DFT results

LAK predicts that BaSi2 [P4332] (+2.4% biaxial strain in the (001) plane) has a computed smallest direct gap of 0.343 eV. Measurements on BaSi2 (Pnma) find a smallest direct gap of 1.39 eV (film, 500 nm, 295 K, direct absorption edge from photocurrent spectrum).

HSE03 gives Sn2As2Se5 [P-3m1, #164] (+1.5% shear strain between [1-100] and [0001]) a computed smallest direct gap of 0.516 eV.

HSE predicts that GeSc2Te4 [I-4m2, #119] has a computed smallest direct gap of 0.825 eV.

r2SCANh predicts that LiH3O2 [C2/m, #12] (-0.75% biaxial strain in the (001) plane) has a computed smallest direct gap of 6.726 eV.

vdW-DF-cx predicts that CaTl2Se2O8 [R-3m, #166] (on the lattice of SrTl2Se2O8) has a computed smallest direct gap of 3.874 eV.

HSE predicts that CdGePAs [I212121, #24] has a computed smallest direct gap of 1.071 eV.

DD-r2SCANH gives InGaAl5N7 [R3m, #160] a computed smallest direct gap of 3.312 eV.

r²SCAN gives K2MgBr2Cl2 [I4/mmm] a computed smallest direct gap of 5.263 eV.

r²SCAN gives MgAg2ZrSe4 [I-4, #82] (+3.6% biaxial strain in the (001) plane) a computed smallest direct gap of 2.297 eV.

r2SCAN+D3(BJ) predicts that C8O4S2 [Pnnm, #58] has a computed smallest direct gap of 1.541 eV.

HSE gives Cs2CaMn2Te4 [C2/m, #12] a computed smallest direct gap of 2.931 eV and a largest spin moment on one atom of 4.436 μB.

HSE predicts that Na3VTe4 [P-43m, #215] (on the lattice of Ag3VTe4) has a computed smallest direct gap of 1.830 eV and a hole mass (harmonic mean over directions) of 1.147 m_e.

vdW-DF3-opt2 predicts that ZnSiSbP [I212121, #24] (on the lattice of ZnSiSbAs) has a computed smallest direct gap of 0.274 eV.

HSE predicts that NaAlS2 [R3m] has a computed smallest direct gap of 3.730 eV and a median energy of the optical transitions of 7.818 eV.

HSE06+D3(BJ) predicts that sulfur(VI) oxide (SO3) [P21/c, #14] (+4.5% shear strain between [001] and [010]) has a computed smallest direct gap of 7.593 eV and a median energy of the optical transitions of 13.16 eV.

RS-DDH gives hafnium(IV) silicate (HfSiO4) [I41/amd, #141] a computed smallest direct gap of 8.436 eV.

HSE06+D3(BJ) gives HfZr2S3Se3 [Cm, #8] (+1.6% biaxial strain in the (001) plane, other dimensions held) a computed smallest direct gap of 1.696 eV.

HSE06+D3 predicts that C4H5N3O5 [P-1] (+1.5% biaxial strain in the (001) plane, other dimensions held) has a computed smallest direct gap of 3.837 eV.

GGA-PBEsol gives InAl3SbAs3 [P3m1, #156] (-1% biaxial strain in the (0001) plane) a computed smallest direct gap of 0.433 eV.

HISS gives Sr2CdPBi [P21/m] a computed smallest direct gap of 0.752 eV and a hole mass (harmonic mean over directions) of 0.124 m_e.

GW (G0W0@r2SCAN) gives Pb4SnSe2Te3 [R-3m, #166] (+2.25% biaxial strain in the (0001) plane) a computed smallest direct gap of 0.696 eV.

r2SCAN+D4 gives C5H12N2S [P21/c, #14] (at 1 GPa) a computed smallest direct gap of 4.275 eV.

DD-r2SCANH predicts that disilver carbonate (Ag2CO3) [P21/m, #11] (-0.75% uniaxial strain along [100]) has a computed smallest direct gap of 3.296 eV.

LC-ωPBE gives ordered Hg0.5Zn0.5Te [P3m1, #156] a computed smallest direct gap of 5.126 eV.